PBE gives MnCr2O6 (P42/mnm) a highest magnetic moment on any atom of 2.15 μB, a magnetization of 0.14 T, an absolute value of the spin polarization at EF of 100 % and an E(lowest non-FM order) − E(FM) of -6 meV per magnetic atom.
r2SCAN+rVV10 gives Li3MnAgBi2 (I212121) a highest magnetic moment on any atom of 4.22 μB, a magnetization of 0.00 T and an E(lowest non-FM order) − E(FM) of -94 meV per magnetic atom.
Measurements on EuTiO3 (I4/mcm) find a saturation moment per atom of 1.346 μB (perovskite, slightly tetragonal at low temperature, powder, SQUID magnetometry). r²SCAN predicts that europium(II) titanate (I4/mcm) has a highest magnetic moment on any atom of 6.59 μB, a magnetization of 0.00 T, an absolute value of the spin polarization at EF of 0.0 % and an E(lowest non-FM order) − E(FM) of -5 meV per magnetic atom.
r²SCAN predicts that Y2CuO4 (Cmce) has a highest magnetic moment on any atom of 0.50 μB and a magnetization of 0.00 T.
r²SCAN gives EuPtSi (Pnma) a highest magnetic moment on any atom of 6.67 μB, a magnetization of 0.00 T, an absolute value of the spin polarization at EF of 0.0 % and an E(lowest non-FM order) − E(FM) of -6 meV per magnetic atom.
In experiments on CrReO4 (C2/m), the ordered moment is 1.91 μB (for Cr, 2 K, neutron powder diffraction). r2SCAN+U gives CrReO4 (I41md) a highest magnetic moment on any atom of 2.33 μB, a magnetization of 0.19 T, an absolute value of the spin polarization at EF of 100 % and an E(lowest non-FM order) − E(FM) of -17 meV per magnetic atom.
Experimentally, Mn2P (hexagonal, P-62m) has an ordered moment of 1.68 μB (for Mn, 4.2 K, Mn II site). r²SCAN gives dimanganese phosphide (Cmcm) a highest magnetic moment on any atom of 3.31 μB, a magnetization of 0.00 T, an absolute value of the spin polarization at EF of 0.0 % and an E(lowest non-FM order) − E(FM) of -179.2 meV per magnetic atom.
r²SCAN gives AgMnInTe3 (Cm) a highest magnetic moment on any atom of 4.34 μB, a magnetization of 0.00 T and an E(lowest non-FM order) − E(FM) of -31 meV per magnetic atom.